First-principles data

| Crystal | Symmetry | Functional | Theoretical band gap [eV] | experiment |
|---|---|---|---|---|
| monoclinic C17H20ClN | P21, #4 | HSE06 | 4.78 | - |
| triclinic C8H8N2O3 | P-1, #2 | r²SCAN+rVV10 | 3.20 | - |
| Ru2ZnGe | Fm-3m | HSE06 | 0.00 | - |
| rhombohedral Mn1 O6 Tl3 | R-3, #148 | HSE06 | 0.00 | - |
| triclinic C18H10Cl2 | P-1, #2 | r²SCAN+rVV10 | 1.22 | - |
| rhombohedral Ca2 Ga2 La1 Zn2 | R-3m, #166 | r²SCAN | 0.00 | - |
| monoclinic K1 Na2 O3 P1 S1 | Cm, #8 | HSE06 | 5.41 | - |
| Sr5InGa2 | I4/mcm | r²SCAN | 0.00 | - |
| monoclinic Ag3 Br2 F6 Os1 | C2/m, #12 | HSE06 | 1.97 | - |
| CaSnB2S6 | R-3 | HSE06 | 1.86 | - |
| monoclinic Cr1 Rb3 S6 Sc2 | C2/m, #12 | HSE06 | 2.66 | - |
| orthorhombic Bi1 Br2 F1 | Immm, #71 | HSE06 | 3.47 | - |
| triclinic C6H4F8N2P4 | P-1, #2 | HSE06 | 5.15 | - |
| Fr2PoBr6 | Fm-3m | HSE06 | 3.21 | - |
| monoclinic Al2 Br8 Eu1 | P2/c, #13 | HSE06 | 3.65 | - |
| orthorhombic yttrium oxyfluoride | Pnma, #62 | GW (G₀W₀@r²SCAN) | 8.04 | YOF (R-3m): band gap 7.2 eV (powder) |